Pd₆Pt₂SiGe₇ [Cm] / DFT-PBEsol / calculated bandgap energy 0.0 eV
TiHfN₂Cl₂ [P2₁/m], 2D slab, 2-layer slab / DFT-HSE06 / calculated bandgap energy 2.2 eV
3R-MoSSe [R3m], 2D slab, 3-layer slab / DFT-HSE06 / calculated bandgap energy 0.9 eV; vs experiment: MoSSe (Janus 1H monolayer, P3m1): optical gap = 1.75 eV (monolayer, 77 K, photoluminescence)
BaZnF₄ (barium zinc fluoride) [Cmc2₁], (010) face, t_film = 21.8 Å / B3LYP / calculated bandgap energy 7.2 eV